Computed values

| crystal | space group | system | theory | remark | result | experiment |
|---|---|---|---|---|---|---|
| Bi2O3 | Fdd2 | +2% biaxial strain in the (010) plane | DFT (PBEsol) | - | volume 17 Å³/atom | unstrained Bi2O3 (P-421c): volume = 16.88 Å³/atom (diffraction) |
| HfS5W | I4mm | - | PET-MAD-S 1.6 (machine-learned potential) | - | lowest optical phonon at the zone centre (negative if imaginary) -70.29 cm⁻¹ | - |
| MnTe | P63/mmc | - | HSE06 hybrid DFT | - | largest spin moment on one atom 4.296 μB | ordered moment = 4.62 μB (for Mn, at 2 K, by neutron diffraction, on a single crystal) |
| Ge2SiN4 | Cc | - | DFT (PBEsol) | - | shortest distance from Ge to its first shell of neighbours 1.823 Å; longest distance from Ge to its first shell of neighbours 1.876 Å | - |
| LiVAs2O7 | P21 | - | PBE+U | - | largest spin moment on one atom 1.890 μB | - |
| AlGa5P6 | C222 | - | DFT (PBEsol) | - | lowest optical phonon at the zone centre (negative if imaginary) 95.51 cm⁻¹; mean electronic relative permittivity 10.23; long-wavelength refractive index (mean over directions) 3.198 | - |
| wurtzite ZnS | P63mc | -3% uniaxial strain along [1-100] | DFT-LDA | - | volume 18 Å³/atom | unstrained ZnS (P63mc): volume = 19.81 Å³/atom (diffraction) |
| GeO8TiZr2 | Cm | -3.6% biaxial strain in the (010) plane, other dimensions held | rigid-ion Morse (force field) | doubtful: it relaxed to a cell whose proportions differ from the given one's by over 8% | energy relative to the unstrained cell 58.95 meV/atom; mean in-plane stress, positive in tension -22.50 GPa | - |